DFT results

crystal, space group, system, theory, remark, result, measured
tetragonal SnBeO₂, I-42d, -, GGA-PBEsol, -, calculated band gap Eg 0.55 eV, -
hexagonal chromium disilicide, -, "(0001) in-plane biaxial strain of -2.25%, no out-of-plane cell relaxation", GGA-PBEsol, -, elastic strain energy 20.42 meV atom⁻¹; mean in-plane stress σ∥ (positive = tensile) -13.26 GPa, -
tetragonal Al₄YN₅, I4/mmm, -, r²SCAN, -, ΔHf -1.26 eV atom⁻¹, -
monoclinic MnCdSe₂, Cm, uniaxial strain ∥ [001]: +1.5%, GGA-PBEsol, -, volume per atom 25.9 Å³ per atom, -
Ge2Bi3SbTe8, -, sheet, GGA-PBEsol, -, electron affinity 4.23 eV, -
orthorhombic Zn₃MgO₄, Amm2, -, PW91, -, calculated band gap Eg 1.30 eV, "Zn3MgO4 (alloy, P63mc): band gap = 3.83 eV (film, optical absorption)"
NiFe, Pm-3m, at 7.5 GPa, GGA-PBE, -, volume per atom 11.2 Å³ per atom, NiFe (P4/mmm) at ambient pressure: volume = 11.49 Å³/atom (diffraction)
beta-trilithium nitride, -, -, RPBE+D3, -, volume per atom 8.4 Å³ per atom, Li3N (P6/mmm): volume = 11.36 Å³/atom (diffraction)
orthorhombic Bi₂LuN₃, Immm, -, LDA (VWN), doubtful: the gap is so narrow that the bands may be crossed or inverted, calculated min. direct gap 0.227 eV, -
berlinite AlPO4, P3221, at 20 GPa, r²SCAN, -, calculated min. direct gap 7.155 eV, -
Au2ZnSiS4, I-42m, at 4 GPa, PET-OMAD-S (machine-learned potential), -, volume per atom 19.2 Å³ per atom, -
tetragonal GaIn₃Se₄, I422, at 0.5 GPa, GGA-PBE, -, volume per atom 27.2 Å³ per atom, -
orthorhombic NbTiSi₂, Immm, uniaxial strain ∥ [010]: -1.2%, GGA-PBEsol, -, distance from Nb to its farthest first-shell neighbor 2.885 Å; mean lateral strain ε_lat 0.272 %, -
trigonal Hg₂SrAs₂, P-3m1, -, GGA-PBEsol, -, volume per atom 25.5 Å³ per atom, -
SnO2, P3121, -, GGA-PBE, doubtful, hole effective mass (harmonic mean over directions) 7.491 m0, -
hexagonal CuBa₂S₃, P-6, -, PBEsol+D3(BJ), doubtful: it includes the strain energy of another functional's geometry, ΔHf -1.11 eV atom⁻¹, -
tetragonal MgGeO₂, P4mm, -, LDA, doubtful, hole effective mass (harmonic mean over directions) 1.545 m0, -
cubic Al₃TiCo₄, Im-3m, in the Co₄Al₃Fe lattice, r²SCAN, -, DOS near EF (about ±0.2 eV) 0.328 states/eV per atom; spin polarization near the Fermi level 97.98 %; max. atomic spin moment ms 0.484 μB, -
orthorhombic MoW, Cmmm, -0.75% equibiaxial strain in (010), LAK, -, DOS near EF (about ±0.2 eV) 0.433 states/eV per atom; mean Fermi velocity ⟨vF⟩ 8.032 10⁵ m/s; mean in-plane stress σ∥ (positive = tensile) -3.696 GPa, -
TaTeSe, -, "freestanding sheet, in the MoTeSe lattice", GGA-PBEsol, -, DOS near EF (about ±0.2 eV) 1.151 states/eV per atom, -
lonsdaleite (C), P63/mmc, -0.8% biaxial strain in the (0001) plane, revPBE+D3(BJ), -, hole effective mass (harmonic mean over directions) 0.455 m0; elastic strain energy 3.024 meV atom⁻¹; mean in-plane stress σ∥ (positive = tensile) -11.00 GPa, "unstrained C (diamond, Fd-3m): hole mass = 1.1 m_e (300 K)"
hexagonal Ti₆BSi₂, P-62m, "(0001) in-plane biaxial strain of +3%, no out-of-plane cell relaxation", GGA-PBE, -, calculated band gap Eg 0.00 eV, -
IrWO5, Amm2, -, r²SCAN, -, DOS near EF (about ±0.2 eV) 0.238 states/eV per atom, -
rhombohedral AlGaPSb, R3m, -1.5% equibiaxial strain in (10-10), GGA-PBE, -, elastic strain energy 4.633 meV atom⁻¹; mean in-plane stress σ∥ (positive = tensile) -2.012 GPa, -